Computed values

Compound  Symmetry  Case  Theory  Remark  E_f [eV per atom]  expt.
Ge2Si3  #74  -  DFT-r2SCAN  -  0.01  -
ScSbS2  #15  -  LAK  doubtful: it includes the strain energy of another functional's geometry  -1.34  -
CaInGe  P3m1  -  DFT-r2SCAN  -  -0.48  -
Pt2B  #58  -  DFT-HSE06  -  -0.37  -
HfTi3Al2  P-3m1  -  MACE-MPA-0 (machine-learned potential)  -  -0.32  -
FePt2Ni  #123  -  DFT (LDA)  -  -0.14  -
Pd2CuAl  P4/mmm  -  DFT-PBEsol  -  -0.64  -
BaNi2P4  I4/mmm  -  DFT-r2SCAN  -  -0.76  -
cadmium orthosilicate  #139  -  RPA@r2SCAN  -  -1.84  -
Ga2AlBP4  #111  -  DFT (LDA)  -  -0.33  -
LaYTe2F2  #10  -  DFT-PBEsol  -  -2.56  -
Ge3S4Se2  #156  -  HSE06+D3(BJ)  doubtful: it includes the strain energy of another functional's geometry  -0.30  -
MgZnGe2As4  #7  -  PET-OMat-S (machine-learned potential)  -  -0.20  -
PbCd3S2Te2  #156  -  DFT (LDA)  -  -0.38  -
GaS  P63/mmc  -  PBEsol+D3(BJ)  -  -0.53  GaS (hexagonal, P63/mmc): formation enthalpy = -209.2 kJ/mol (298 K)
BaZn2Al  #166  -  PET-MAD-S 1.6 (machine-learned potential)  -  -0.27  -
AuSn  Cmcm  -  DFT-HSE06  doubtful: it includes the strain energy of another functional's geometry  -0.08  AuSn (P63/mmc): formation enthalpy = -30.5 kJ/mol (at 273 K, by metal solution calorimetry)
K3RbI4  #65  -  r2SCAN+D4  -  -1.87  -
TiNiSi4  R-3m  -  DFT-r2SCAN  -  -0.35  -
ZrCo2As2  #139  -  TPSS  doubtful: it includes the strain energy of another functional's geometry  -0.51  -
V6SnGe  #200  -  AM05  -  -0.25  -
V4GaGe  #123  -  mBEEF  -  -0.33  -
Ni2In-type calcium hydride  #194  P63/mmc starting geometry  DFT (LDA)  -  -0.71  CaH2 (orthorhombic, C29 type, Pnma): formation enthalpy = -45.1 kcal/mol
AgBC4P2N2  #35  -  DFT-PBEsol  -  0.69  -